First-principles data

crystal & symmetry & system & theory & remark & result & measured \\
\hline
BiSbSe$_{2}$Te & #160 & I$_{Te}$, on 1 of 7 sublattice sites & r2SCAN+D3(BJ) & - & substitution energy E$_{sub}$ 0.21 eV & - \\
Ca$_{2}$NH & #164 & - & vdW-DF-C09 & - & cell volume per atom 15.8 Å3/atom & Ca2NH (Fd-3m): volume 16.28 Å³/atom (293 K, diffraction) \\
L10 NiFe(110) surface & #123 & t$_{film}$ = 7.0 Å & r2SCAN & doubtful: it includes the strain energy of another functional's geometry & γ$_{surf}$ 2.54 J m⁻² & - \\
AlIn$_{2}$As$_{3}$ & #36 & - & LDA & doubtful: it includes the strain energy of another functional's geometry & mixing enthalpy with respect to P3m1 InAs and P3m1 AlAs -0.873 meV atom⁻¹ & - \\
HfSn$_{2}$GeO$_{8}$ & #71 & V$_{O}^{0}$ (next to 1 Hf and 2 Sn), supercell size: 24 atoms, reference: pure elements & PBEsol & - & defect formation enthalpy ΔH$_{f}$ 4.43 eV & - \\
ordered W$_{0.5}$Mo$_{0.5}$Te$_{2}$ & #6 & 2D sheet, 1 layer thick & PBE+D3(BJ) & - & cleavage energy E$_{cl}$ 0.57 J m⁻² & - \\
TaN(10$\bar{1}$0) surface & #189 & t$_{film}$ = 6.0 Å & PBE & - & density of states within about 0.2 eV of the Fermi energy 0.564 states/eV per atom & - \\
ordered PbS$_{0.25}$Se$_{0.75}$ & #123 & - & PBEsol & - & computed E$_{LUMO}$ − E$_{HOMO}$ 0.060 eV & - \\